## C8Si4TaTi3 (R3m, #160)
r²SCAN results
cell length a: 3.188 angstrom
lattice parameter c: 64.65 angstrom
density ρ: 4.664 g/cm3
mean nearest-neighbour distance: 1.938 angstrom
d_min(Si–first shell): 1.894 angstrom
largest Si–ligand distance in the first coordination shell: 1.941 angstrom

## Sn3Te4 (R-3m)
rev-vdW-DF2 results
cell length a: 4.310 angstrom
lattice parameter c: 42.03 angstrom
density ρ: 6.384 g/cm3
mean nearest-neighbour distance: 3.044 angstrom

## Cr2GaN (chromium gallium nitride) (R3m, #160), spins ferromagnetic
PBEsol results
cell length a: 2.827 angstrom
lattice parameter c: 18.61 angstrom
density ρ: 7.259 g/cm3
mean nearest-neighbour distance: 2.102 angstrom
measured: Cr2GaN (hexagonal, P63/mmc): density 6.82 g/cm³ (calculated from lattice parameters)

## Al2Cd2F2GeO8Si (C2, #5)
HSE06 results
cell length a: 6.427 angstrom
b-axis lattice constant: 8.599 angstrom
lattice parameter c: 7.043 angstrom
density ρ: 5.157 g/cm3
mean nearest-neighbour distance: 1.806 angstrom
β angle of the conventional unit cell: 115.5 degrees

## M-type LuTaO4 (C2/c), -0.5% biaxial strain in the (001) plane
HSE06 results
cell length a: 6.888 angstrom
b-axis lattice constant: 10.82 angstrom
lattice parameter c: 5.030 angstrom
density ρ: 9.778 g/cm3
mean nearest-neighbour distance: 1.955 angstrom
d_min(O–first shell): 1.860 angstrom
measured: unstrained LuTaO4 (phase not stated): density 9.75 g/cm³

## Mn3P (manganese phosphide) (I-4, #82), +0.8% uniaxial strain along [001]
PBEsol results
cell length a: 8.759 angstrom
lattice parameter c: 4.401 angstrom
density ρ: 7.702 g/cm3
mean nearest-neighbour distance: 2.238 angstrom
d_min(Mn–first shell): 2.216 angstrom
largest Mn–ligand distance in the first coordination shell: 2.800 angstrom
measured: unstrained Mn3P (Fe3P type, I-4): a = 9.178 Å (X-ray diffraction); unstrained Mn3P (I-4): density 6.698 g/cm³ (X-ray)

## Ba2La2O5 (barium lanthanum oxide) (P21/c, #14), +0.75% biaxial strain in the (001) plane
r²SCAN results
cell length a: 7.345 angstrom
b-axis lattice constant: 7.210 angstrom
lattice parameter c: 7.056 angstrom
density ρ: 6.383 g/cm3
mean nearest-neighbour distance: 2.418 angstrom
d_min(La–first shell): 2.261 angstrom

## Cu2ZnSiSe4 (Pmn21)
r²SCAN results
cell length a: 7.743 angstrom
b-axis lattice constant: 6.771 angstrom
lattice parameter c: 6.452 angstrom
density ρ: 5.267 g/cm3
mean nearest-neighbour distance: 2.341 angstrom
d_min(Zn–first shell): 2.437 angstrom
measured: a = 7.83, b = 6.737, c = 6.449 Å (295 K, X-ray powder diffraction, on the paper's own axes), density 5.25 g/cm³ (orthorhombic, calculated from lattice parameters)